DFT results

tetragonal AgYS₂ (No. 113)
functional: DFT-r2SCAN
enthalpy of formation: -1.59 eV/atom

cubic Cu₄PdSb (No. 216)
functional: r2SCAN+SOC
theoretical Eg: 0.00 eV

Cd2Zn2S3Te (R3m), -1% biaxial strain in the (0001) plane
functional: DFT (LDA)
V/N: 23.1 Å^3/atom

GeSi10C (P3m1), +1.5% biaxial strain in the (11-20) plane
functional: DFT-r2SCAN
lowest ω_opt(Γ) (< 0 if imaginary): 69.99 cm-1

hexagonal MnSi₂ (manganese disilicide) (No. 181)
functional: optPBE-vdW
magnetic moment: 0.33 Bohr magnetons per atom

monoclinic NbBi₂KO₆ (No. 12)
functional: WC
theoretical direct band gap: 3.157 eV

ilmenite sodium niobium oxide, -1% biaxial strain parallel to (0001)
functional: DFT-HSE06
theoretical direct band gap: 5.719 eV
expt.: unstrained NaNbO3 (Pbcm): smallest direct gap 4.45 eV (295 K, spectroscopic ellipsometry)

tetragonal Al₂GaInN₄ (No. 121), -1.2% biaxial strain parallel to (001)
functional: mBEEF
V/N: 11.6 Å^3/atom

hexagonal Zn₃Au₂La (No. 191)
functional: SOGGA
enthalpy of formation: -0.50 eV/atom

monoclinic CaSrC₄N₄S₄ (No. 5)
functional: DFT-PBEsol
lowest ω_opt(Γ) (< 0 if imaginary): 50.52 cm-1
orientationally averaged electronic relative permittivity εr,∞: 3.735
mean long-wavelength refractive index: 1.933

AuSbS3 (Cmc21)
functional: HISS
theoretical direct band gap: 1.564 eV

tetragonal CdLaMg₄ (No. 123)
functional: DFT-r2SCAN
remark: without LO-TO splitting
highest-frequency Γ mode without LO–TO splitting: 234 cm-1

rhombohedral MnHgSe₂ (No. 160)
functional: DFT-PBEsol
remark: not the ground state; without LO-TO splitting
highest-frequency Γ mode without LO–TO splitting: 221 cm-1

SiF4 (I-43m), at 2 GPa
functional: DFT (LDA)
remark: without LO-TO splitting
highest-frequency Γ mode without LO–TO splitting: 973 cm-1

cubic Cu₃Si (tricopper silicide) (No. 221), with the lattice vectors of Cu₃Ge
functional: optB88-vdW
near-Fermi-level density of states (DOS, window half-width ≈ 0.2 eV): 0.332 states/eV per atom
Fermi-surface average of vF: 9.380 10⁵ m/s

rhombohedral Sn₂Pb₃SeTe₄ (No. 166), +0.8% biaxial strain parallel to (112̄0)
functional: DFT-PBEsol
ΔE vs. the undeformed cell: 1.151 meV/atom
average in-plane stress (tensile positive): 0.724 GPa

W3MoS4Te4 (P3m1), -3% biaxial strain in the (0001) plane
functional: PET-OMAD-S+D3(BJ) (machine-learned potential)
ΔE vs. the undeformed cell: 26.47 meV/atom
average in-plane stress (tensile positive): -7.544 GPa

orthorhombic Zr₂TaCN₂ (No. 44)
functional: DFT-PBEsol
bulk modulus B0: 283 GPa

rhombohedral Sr₄GeSn (No. 166)
functional: DFT (LDA)
V/N: 37.3 Å^3/atom

rhombohedral Zn₂CuLa (No. 160), with the lattice vectors of LaPtZn₂
functional: rSCAN
near-Fermi-level density of states (DOS, window half-width ≈ 0.2 eV): 0.723 states/eV per atom
Fermi-surface average of vF: 3.707 10⁵ m/s

tetragonal BeO (beryllia) (No. 87)
functional: HSE06+BSE
lowest direct exciton binding energy: 0.773 eV
lowest bright exciton energy: 7.579 eV
refractive index n at 589 nm with electron-hole interaction: 1.699
expt.: BeO (hexagonal, P63mc): refractive index 1.72 (at 589 nm); BeO (wurtzite, P63mc): exciton binding energy 175 meV

tetragonal NiPd₂V (No. 123), with the lattice vectors of VPd₂Au
functional: SevenNet-l3i5 (machine-learned potential)
remark: without LO-TO splitting
highest-frequency Γ mode without LO–TO splitting: 208 cm-1

tetragonal Zn₂SeTe (No. 122)
functional: DFT-r2SCAN
electron band mass: 0.12 mₑ

hexagonal TaHfAsP (No. 187)
functional: OFR2
remark: doubtful: it includes the strain energy of another functional's geometry
enthalpy of formation: -0.91 eV/atom